First-principles data

Q: What does r2SCAN+SOC give for orthorhombic MnCoAlB2 in Amm2?
A: The magnetic anisotropy constant is 0.084 MJ/m³ and the magnetic anisotropy energy is 0.012 meV per magnetic atom.

Q: What does r2SCAN+SOC give for CrMn2Fe in P4/mmm?
A: The magnetic anisotropy constant is -0.36 MJ/m³ and the magnetic anisotropy energy is -0.028 meV per magnetic atom.

Q: What does r2SCAN+SOC give for hexagonal Nb2Fe3Ir in P63/mmc?
A: The magnetic anisotropy constant is -7.07 MJ/m³ and the magnetic anisotropy energy is -1.3 meV per magnetic atom.

Q: What does r2SCAN+SOC give for tetragonal ScVCu4Zn2 in P4/mmm?
A: The magnetic anisotropy constant is 0.0061 MJ/m³ and the magnetic anisotropy energy is 0.0041 meV per magnetic atom.

Task: estimate the r2SCAN+SOC result for orthorhombic Ni5Pt6Sb in Immm.
Answer: magnetic anisotropy constant 1.79 MJ/m³, magnetic anisotropy energy 0.37 meV per magnetic atom, magnetic anisotropy field 11 T, magnetic hardness parameter 3.79 and bound on the energy product 31 kJ/m³

Task: estimate the r2SCAN+SOC result for ScNiRh4In2 in P4/mmm.
Answer: magnetic anisotropy constant 0.59 MJ/m³ and magnetic anisotropy energy 0.45 meV per magnetic atom

Q: What does r2SCAN+SOC give for monoclinic Ba2GdTaO6 in C2/m?
A: The magnetic anisotropy constant is 0.0070 MJ/m³ and the magnetic anisotropy energy is 0.0067 meV per magnetic atom.

Task: estimate the r2SCAN+SOC result for Mn3Ir4Al in Pmmm.
Answer: magnetic anisotropy constant 4.61 MJ/m³ and magnetic anisotropy energy 1.1 meV per magnetic atom

Task: estimate the r2SCAN+SOC result for rhombohedral Mn3IrTe8 in R-3m.
Answer: magnetic anisotropy constant 1.19 MJ/m³, magnetic anisotropy energy 0.79 meV per magnetic atom, magnetic anisotropy field 9.4 T, magnetic hardness parameter 3.84 and bound on the energy product 20 kJ/m³

Task: estimate the r2SCAN+SOC result for tetragonal FeRh4ZnGa2 in P4/mmm.
Answer: magnetic anisotropy constant 0.14 MJ/m³, magnetic anisotropy energy 0.092 meV per magnetic atom and magnetic anisotropy field 0.71 T

Task: estimate the r2SCAN+SOC result for orthorhombic NbFeB3 in Cmcm.
Answer: magnetic anisotropy constant 0.0048 MJ/m³ and magnetic anisotropy energy 0.0013 meV per magnetic atom

Task: estimate the r2SCAN+SOC result for Nb2Fe3Si in P63/mmc.
Answer: magnetic anisotropy constant -0.086 MJ/m³ and magnetic anisotropy energy -0.014 meV per magnetic atom

Task: estimate the r2SCAN+SOC result for FePd9In2 in P4/mmm.
Answer: magnetic anisotropy constant 0.015 MJ/m³ and magnetic anisotropy energy 0.018 meV per magnetic atom

Task: estimate the r2SCAN+SOC result for K2NiMnS4 in Fddd.
Answer: magnetic anisotropy constant 0.082 MJ/m³ and magnetic anisotropy energy 0.050 meV per magnetic atom

Q: What does r2SCAN+SOC give for tetragonal Sc2MnIn in P4/mmm?
A: The magnetic anisotropy constant is 0.10 MJ/m³, the magnetic anisotropy energy is 0.055 meV per magnetic atom, the magnetic anisotropy field is 0.63 T, the magnetic hardness parameter is 0.87 and the bound on the energy product is 35 kJ/m³.

Task: estimate the r2SCAN+SOC result for BaCoGa in P21/m.
Answer: magnetic anisotropy constant 0.033 MJ/m³ and magnetic anisotropy energy 0.018 meV per magnetic atom

Task: estimate the r2SCAN+SOC result for orthorhombic LaNi4Cu in Cmmm.
Answer: magnetic anisotropy constant 0.087 MJ/m³ and magnetic anisotropy energy 0.012 meV per magnetic atom

Q: What does r2SCAN+SOC give for hexagonal Y2Fe3Al in P63/mmc?
A: The magnetic anisotropy constant is 0.39 MJ/m³ and the magnetic anisotropy energy is 0.084 meV per magnetic atom.

Q: What does r2SCAN+SOC give for tetragonal HfCo4Ge2 in P42/mnm?
A: The magnetic anisotropy constant is 1.68 MJ/m³, the magnetic anisotropy energy is 0.24 meV per magnetic atom, the magnetic anisotropy field is 5.3 T, the magnetic hardness parameter is 1.83 and the bound on the energy product is 126 kJ/m³.

Q: What does r2SCAN+SOC give for L10 FePd?
A: The magnetic anisotropy constant is 0.91 MJ/m³, the magnetic anisotropy energy is 0.16 meV per magnetic atom, the magnetic anisotropy field is 1.5 T, the magnetic hardness parameter is 0.72 and the bound on the energy product is 445 kJ/m³.
Measurements on FePd (P4/mmm) find a magnetic anisotropy constant of 1.8 MJ/m³.

Task: estimate the r2SCAN+SOC result for RbPbVBr6 in C2.
Answer: magnetic anisotropy constant 0.012 MJ/m³ and magnetic anisotropy energy 0.025 meV per magnetic atom

Task: estimate the r2SCAN+SOC result for orthorhombic Cr2MnC in Cmcm.
Answer: magnetic anisotropy constant 0.093 MJ/m³ and magnetic anisotropy energy 0.0079 meV per magnetic atom

Q: What does r2SCAN+SOC give for rhombohedral LaSc2Ni9 in R-3m?
A: The magnetic anisotropy constant is -0.099 MJ/m³ and the magnetic anisotropy energy is -0.011 meV per magnetic atom.

Q: What does r2SCAN+SOC give for hexagonal V5P3N in P63/mcm?
A: The magnetic anisotropy constant is -0.12 MJ/m³ and the magnetic anisotropy energy is -0.025 meV per magnetic atom.

Q: What does r2SCAN+SOC give for FeCo2Al8 in Immm?
A: The magnetic anisotropy constant is 0.021 MJ/m³ and the magnetic anisotropy energy is 0.020 meV per magnetic atom.

Task: estimate the r2SCAN+SOC result for rhombohedral V12Cr in R-3m.
Answer: magnetic anisotropy constant 0.0025 MJ/m³ and magnetic anisotropy energy 0.0007 meV per magnetic atom

Q: What does r2SCAN+SOC give for Sc2MnFe3 in P63/mmc?
A: The magnetic anisotropy constant is 0.42 MJ/m³ and the magnetic anisotropy energy is 0.059 meV per magnetic atom.

Task: estimate the r2SCAN+SOC result for La2FeIr3P4 in P-4m2.
Answer: magnetic anisotropy constant 0.27 MJ/m³ and magnetic anisotropy energy 0.29 meV per magnetic atom

Q: What does r2SCAN+SOC give for Cr2RhC in R3m?
A: The magnetic anisotropy constant is 0.28 MJ/m³ and the magnetic anisotropy energy is 0.038 meV per magnetic atom.

Q: What does r2SCAN+SOC give for VFe14Ir in Cmmm?
A: The magnetic anisotropy constant is 0.50 MJ/m³, the magnetic anisotropy energy is 0.040 meV per magnetic atom, the magnetic anisotropy field is 0.59 T, the magnetic hardness parameter is 0.37 and the bound on the energy product is 721 kJ/m³.

Q: What does r2SCAN+SOC give for rhombohedral Fe3Ge2 in R-3m?
A: The magnetic anisotropy constant is 0.097 MJ/m³ and the magnetic anisotropy energy is 0.014 meV per magnetic atom.

Task: estimate the r2SCAN+SOC result for tetragonal Fe4Ni15Ge in P4/mmm.
Answer: magnetic anisotropy constant -0.052 MJ/m³ and magnetic anisotropy energy -0.0039 meV per magnetic atom